Ru2B3 in P63/mmc by RPBE => a 2.9325 angstrom, cell parameter along the c axis 12.8669 angstrom [observed: a = 2.905, c = 12.812 Å (diffraction)]
Si(CH₃)₂(OH)–CH₃ + OH⁻(aq) (Si–C cleavage, low-k SiCOH cluster model), microsolvated by 3 additional H2O, c(etchant) = 1 mol/L, direct path without an adduct by r2SCAN-D4/SMD//B3LYP-D4 (remark: this method missed its lab check; the change with temperature is unreliable; B3LYP-D4 and ωB97M-V disagree, so the saddle may be misplaced) => log10 k (Eyring, per bond, k in s⁻¹, 80 °C, 1 M etchant) -10.3
SiI₂(ads) on TiSi₂(021) (C49 structure, Si termination, a < c < b) by optB88-vdW//rev-vdW-DF2 (remark: the same calculation in rev-vdW-DF2 missed its lab check on binding energies; an adsorbate has partly split; some starts fell apart, so it may be short-lived) => ΔG_ads (harmonic approximation, 200 °C, 10 Pa) -0.92 eV, ΔG_ads (harmonic approximation, 300 °C, 10 Pa) -0.65 eV, ΔG_ads (harmonic approximation, 400 °C, 10 Pa) -0.39 eV
gas-phase ion-pair formation e⁻ + GeHMeCl → GeHCl⁻ + CH3⁺ + e⁻ by B2GP-PLYP-D3(BJ)//ωB97X-D3(BJ) (remark: not checked against measurements) => thermodynamic threshold (T = 0 K) 10.28 eV
free pair of neutral neon and hafnium atoms, lowest electronic state found, head-on collision, vs. center-of-mass energy by scalar-relativistic PBE0 (remark: not checked against measurements) => distance of closest approach at 1000 eV 0.507 angstrom, distance of closest approach at 3000 eV 0.3474 angstrom
CH₂CHC* on ScSi(010) (Sc/Si termination, cell with c < a < b) by rev-vdW-DF2 => shortest interfacial C–Si bond, adsorbate C to surface Si 1.85 angstrom, shortest interfacial C–Sc bond, adsorbate C to surface Sc 2.49 angstrom, shortest interfacial H–Sc bond, adsorbate H to surface Sc 2.28 angstrom, longest C-C bond length in the adsorbate 1.43 angstrom, length of the longest C-H bond within the adsorbed species 1.14 angstrom
YTe₂ in #129, at the r2SCAN equilibrium geometry by LAK (remark: without dispersion, so weakly bound layers or chains may lie too far apart) => specific Sharvin conductance, (001) plane 0.0102 ×10¹⁵ S/m², specific Sharvin conductance, (100) plane 0.376 ×10¹⁵ S/m², specific Sharvin conductance, (110) plane 0.309 ×10¹⁵ S/m², specific Sharvin conductance, (101) plane 0.336 ×10¹⁵ S/m², specific Sharvin conductance, (111) plane 0.292 ×10¹⁵ S/m²
180° DW on (101̄0) in wurtzite-type BN, IDB* zigzag inversion domain boundary, -4% biaxial strain perpendicular to the c axis by PBEsol (remark: not checked against measurements) => wall energy 980.4 mJ/m², polarisation change across the domain wall 458.7 μC/cm2
a-InZnO (In:Zn = 1:3), O atom (bonded to 1 In and 3 Zn; 3.65 Å from the defect) at interstitial H (charge -1; as a hydroxyl; nearest metals Zn at 2.3 Å, Zn at 2.3 Å, Zn at 2.4 Å, Zn at 2.5 Å and Zn at 2.7 Å) by LAK on r2SCAN geometries (remark: such values missed their lab check; a learned potential made the glass; it may ionize in a larger cell; metals trap two of the electrons, and in HSE06 such forms are almost never as stable as charge +1; includes a lasting rearrangement of the glass; the sign means little, as η is near 1) => nuclear quadrupole coupling constant C_Q of ¹⁷O 1.55 MHz
zinc blende indium antimonide in #216, Hf atom occupying an In lattice site by r2SCAN+rVV10 with HSE06 band edges + a hydrogenic model with r2SCAN's band mass (remark: an unsure finite-size correction; spin-orbit coupling matters here, and is left out; less sure for a partly filled d or f shell; this method missed its lab check) => ε(+/0) − E_v 0.36 eV, E_c − ε(+/0) 0.00 eV
gaseous RuMe2, name: dimethylruthenium by r2SCAN-D4//ωB97X-D3(BJ) (remark: not checked against measurements) => IE_ad 7.19 eV, EA (vertical) 0.66 eV
gas-phase reaction FeCpEt(CO)2 → FeCp(CO)2 + Et by a collision-limit estimate on r2SCAN-D4//PBE0-D3(BJ) (remark: not checked against measurements) => log10 k_∞ (s⁻¹), upper bound, 200 °C 2.8, log10 k_∞ (s⁻¹), upper bound, 300 °C 5.9, log10 k_∞ (s⁻¹), upper bound, 400 °C 8.0
rocksalt-structured GaN with substitutional In at a cation fraction of 50%, zero stress, one Ga₂₄In₂₄N₄₈ special quasirandom structure (SQS) by LDA (remark: the same calculation in HSE06 missed its lab check) => calculated bandgap energy (counting any defect levels) 0.76 eV
reactant complex of the gas-phase abstraction Ir(EtCp)(chd) + OH → Ir(cyclo[C(CHCH3)CHCHCHCH])(chd) + H2O, doublet; chd: 1,3-cyclohexadiene by ωB97X-D3(BJ) => C–H separation for the bond that undergoes scission in the reaction 1.10 angstrom, carbon-hydrogen bond order from Mayer analysis for the bond that the reaction breaks 0.93, separation of the oxygen and hydrogen atoms between which the reaction forms a bond 3.67 angstrom, oxygen-hydrogen bond order from Mayer analysis for the bond that the reaction forms 0.00
a-SiO₂ with an OH site density of 4.1 sites/nm², reaction O-[C4H12NSi]* + Ru(EtCp)2 → O-Ru(EtCp)* + [C4H12NSi]EtCp (Ru(EtCp)2 = bis(ethylcyclopentadienyl)ruthenium) at a full inhibitor layer of bis(dimethylamino)dimethylsilane (bound by SiMe2(NMe2)2 + H* → SiC4H12N* + C2H7N; 2.1 per nm²), less one molecule per cell,, simulation cell cross-section 1.45 nm² by r2SCAN+rVV10 (remark: an unconfirmed saddle; one patch of a glass that a learned potential made; the reference layer relaxed to a lower form; the slab has a lower form) => d_TS(Si–C), reacting atoms 2.11 angstrom, d_TS(Ru–O), reacting atoms 2.76 angstrom, d_TS(Si–O), reacting atoms 1.92 angstrom, reacting Ru-C distance at the transition state, shortest of 5 2.17 angstrom, longest of the 5 reacting Ru–C distances at the transition state 2.59 angstrom
6-atom Ir nanocluster on a bare rutile TiO₂(110) support, not reacted with the substrate by HSE06+D3(BJ)//r2SCAN+rVV10 (remark: the same calculation in r2SCAN+rVV10 missed its lab check; the program warned about an electronic state; depends on the slab's thickness) => energy of the heaped or upright form less the flat-lying form -0.64 eV
rhombohedral (R3m) InGaZnO₄ in which 6.25% of the Zn is replaced by Si ([Si] = 7.7×10²⁰ cm⁻³), crystal with separate Ga and Zn layers, neutral dopants in a periodic supercell, undoped r2SCAN lattice parameters, C_s site symmetry, without SOC by TASK on r2SCAN geometries (remark: not checked against measurements) => height of the Fermi level above the conduction band bottom 1.327 eV
the CsCl-type RuAl(110) / about 10 Å of melt-quenched TaN / CsCl-type RuAl(110) junction, mean of 3 small samples, listed from the bottom up, close-packed rows parallel by r2SCAN (remark: this method missed its lab check; a learned potential made the glass; it has moments that may be an artifact) => unrelaxed work of separation at the weakest rigid cut 4.00 J/m^2, work of separation after relaxation at the weakest rigid cleavage plane 3.17 J/m^2
PtSi (platinum silicide) in #62, jump of one matrix platinum atom into an adjacent vacant platinum site, jump vector (0.01, -0.5, -0.38) in fractional coordinates, jump length 2.9 Å by LAK + a wind-force scattering model (remark: the same calculation in r2SCAN missed its lab check; the crystal distorts easily, so it may depend on the cell; its sign is often wrong in transition metals) => wind effective valence times resistivity, K, with the current parallel to the atomic jump (negative sign for a wind force along the electron flow) -272 μΩ·cm
amorphous mixed oxide of indium, gallium and zinc in the atomic proportions 1:2:1, Ga atom (bonded to 4 O; 3.71 Å from the defect) at interstitial H (charge -1; as a hydroxyl; nearest metals Ga at 2.4 Å, In at 2.5 Å, Ga at 2.8 Å, Ga at 2.9 Å and In at 3.0 Å) by LAK on r2SCAN geometries (remark: such values missed their lab check; a learned potential made the glass; it may ionize in a larger cell; metals trap two of the electrons, and in HSE06 such forms are almost never as stable as charge +1; includes a lasting rearrangement of the glass) => ⁷¹Ga C_Q 18.4 MHz
(0001)-oriented LaF₃ surface, reaction La* + 3 F* + Zn(C2H5)2(g) → La vacancy + LaF2(C2H5)(g) + ZnF(C2H5)(g) at a top La atom (originally bonded to 9 F), 1.33 nm^2 surface supercell by HSE06-D3(BJ)//r2SCAN+rVV10 (remark: r2SCAN+rVV10 missed its lab check on which materials etch) => overall reaction energy per atom removed 7.34 eV
CdF2(111), reaction Cd(hfac)* + F* → Cd vacancy + CdF(hfac)(g) at a top Cd atom (originally bonded to 7 F), 1.50 nm² cell by RPBE//r2SCAN+rVV10 (remark: not checked against measurements) => etch product desorption energy 1.35 eV
hydroxylated alpha-phase Al₂O₃ (0001) with 15.3 × 10¹⁴ bridging OH groups per cm², Cl atom (bonded to Al; accepting 2 H bonds from O; one of 3 alike) of intact adsorbed AlCl3, adsorbed at an areal density of 0.73/nm² by r2SCAN on r2SCAN+rVV10 geometries => initial-state Bader charge of Cl (no core hole) -0.80 e, Q_Bader of Cl (final state, incl. core-hole charge) 0.02 e, core-hole-induced increase in the adsorbate's Bader electron count (overestimates CT) 0.11, peak-to-peak variation of the initial-state chlorine 2p3/2 shift among like atoms 0.34 eV
pristine (0001) facet of Ru, ordered monolayer of the carboxylic acid C13H10O2 (R-COOH → RCOO* + ½ H2, R = biphenyl-4-yl), 3.17 molecules/nm², 1 per cell by optB88-vdW on rev-vdW-DF2 geometries (remark: not checked against measurements) => energy of reaction per attached molecule starting from the unfunctionalised substrate and the gas (negative if downhill) -2.15 eV